First-principles data

Calculations on tetragonal Be4CsP3 [P4/mmm, no. 123] (4 GPa) with HSE06 yield an a-axis length of 3.604 Å, a lattice parameter c of 9.796 Å, a ρ of 3.417 g cm⁻³, a ⟨dNN⟩ of 2.321 Å, a smallest first-neighbour distance of beryllium of 2.136 Å and a longest Be–X distance (X = first-shell neighbor) of 2.758 Å. Calculations on orthorhombic Al2PtRu [Pmmm, no. 47] with PBEsol yield a B0 of 214 GPa. With v2-sregTM, we obtain for trigonal Ni2PtCo3 [P3m1, no. 156] a magnetic moment of 1.16 Bohr magnetons per atom. With GLLB-SC, we obtain for BaS2 [Immm] a calculated smallest direct gap of 2.618 eV. With r2SCAN+SOC, we obtain for orthorhombic GaTi3C [Cmcm, no. 63] (uniaxial [001] strain of -2.4%) an atomic volume of 13.9 Å³ per atom. With r2SCAN, we obtain for MgHfPtZn [F-43m] (at 5 GPa) a lowest ω_opt(Γ) (< 0 if imaginary) of 105.3 cm-1. With HSE06, we obtain for tetragonal ordered PbS0.4Se0.6 [I4/mmm, no. 139] (under biaxial strain of -1.5% in the (001) plane) a calculated smallest direct gap of 0.648 eV, an E(ε) − E(0) of 5.930 meV/atom and a ⟨σ∥⟩ (tension positive) of -2.335 GPa. With r2SCAN, we obtain for NaLa2C3O9F [P-6m2] an E_form of -2.57 eV per atom. Calculations on MgHfFe4 [F-43m] with SCAN yield a density of states N(E) averaged over approximately EF ± 0.2 eV of 1.035 states/eV per atom, a degree of spin polarisation around EF of -56.48 % and a maximum atom-resolved spin moment of 2.387 μB. With r2SCAN-L, we obtain for YAu5 [P4/mmm] an atomic volume of 19.9 Å³ per atom. With PBEsol, we obtain for In3GaP2Sb2 [Cm] (at 1 GPa) (remark: without LO-TO splitting) a highest-frequency Γ mode without LO–TO splitting of 324 cm-1. With HSE06, we obtain for hexagonal SnAlLa [P-6m2, no. 187] a density of states N(E) averaged over approximately EF ± 0.2 eV of 0.141 states/eV per atom. With r2SCAN, we obtain for tetragonal InAgAuSn [I-4m2, no. 119] a ρ of 10.66 g cm⁻³, a ⟨dNN⟩ of 3.058 Å, an a-axis length of 4.325 Å, a lattice parameter c of 8.963 Å and an average Sn-site bond length (12 nearest neighbors) of 3.096 Å. Calculations on delafossite CuLaO2 with HSE06 yield a lowest ω_opt(Γ) (< 0 if imaginary) of 115.8 cm-1. Calculations on TaNb4W [C2/m] with PBEsol yield a B0 of 204 GPa. Calculations on tetragonal Ti5Rh4Pt [P4/mmm, no. 123] with HSE06 yield an atomic volume of 14.8 Å³ per atom. With AM05, we obtain for hexagonal BaRbSb [P63/mmc, no. 194] a mh* (harmonic average over directions) of 0.151 m_e. With PBEsol, we obtain for trigonal Pb9GdLa2 [P-3m1, no. 164] a density of states N(E) averaged over approximately EF ± 0.4 eV of 0.855 states/eV per atom, a degree of spin polarisation around EF of -27.17 %, a maximum phonon frequency at Γ (simulation cell) of 120.7 cm-1, a maximum atom-resolved spin moment of 6.929 μB and an energy relative to the composition-weighted average of GdPb3 and LaPb3 in their Pm-3m forms of -0.163 meV/atom. With optB88-vdW, we obtain for tetragonal MnNb5 [P4/mmm, no. 123] an atomic volume of 16.8 Å³ per atom. Calculations on Cd6TiO8 [Fm-3m] with r2SCAN yield a lowest ω_opt(Γ) (< 0 if imaginary) of 59.09 cm-1 and a refractive index difference ne − no of 0.000. With r2SCAN, we obtain for tetragonal Al2CuAgTe4 [I-42m, no. 121] a ρ of 5.273 g cm⁻³, a ⟨dNN⟩ of 2.618 Å, an a-axis length of 6.094 Å, a lattice parameter c of 12.48 Å and an average Te-site bond length (4 nearest neighbors) of 2.662 Å. Calculations on CdTl4Sb4Se [R3m] with optB88-vdW yield a calculated VBM–CBM gap of 0.00 eV. With MACE-MPA-0 (machine-learned potential), we obtain for KCsS [P63/mmc] an atomic volume of 35.8 Å³ per atom. With HSE06, we obtain for fergusonite NbLaO4 [C2/c, no. 15] (uniaxial [001] strain of -1.6%) a calculated VBM–CBM gap of 5.26 eV. In experiments on unstrained NbLaO4 (monoclinic fergusonite, C2/c), the band gap is 4.35 eV (powder, UV-vis diffuse reflectance). Calculations on FePd3Al4 [P4/mmm] with SOGGA yield an atomic volume of 13.3 Å³ per atom. With DD-RSH-CAM, we obtain for monoclinic LaBa2SbO6 [C2/m, no. 12] a calculated smallest direct gap of 7.278 eV. Calculations on rhombohedral NaN3 with BLYP+D3(BJ) yield an E_form of -0.38 eV per atom. As measured, it has a formation enthalpy of 21.71 kJ/mol (298 K). Calculations on rhombohedral In2Y2Se [R-3m, no. 166] with BLYP (remark: doubtful: it includes the strain energy of another functional's geometry) yield an E_form of -0.86 eV per atom. With DD-RSH-CAM, we obtain for tetragonal InSc2YN4 [I4/mmm, no. 139] (uniaxial [110] strain of +2%) a calculated VBM–CBM gap of 1.72 eV. With HSE06, we obtain for monoclinic AlNbO4 [C2/m] (+1.5% uniaxial strain along [010]) a calculated smallest direct gap of 5.313 eV. With r2SCAN, we obtain for trigonal V2TiTa3C6 [P3m1, no. 156] an atomic volume of 10.3 Å³ per atom. Calculations on monoclinic Pb2YSbO6 [C2/m, no. 12] with HSE06 yield a calculated VBM–CBM gap of 3.36 eV.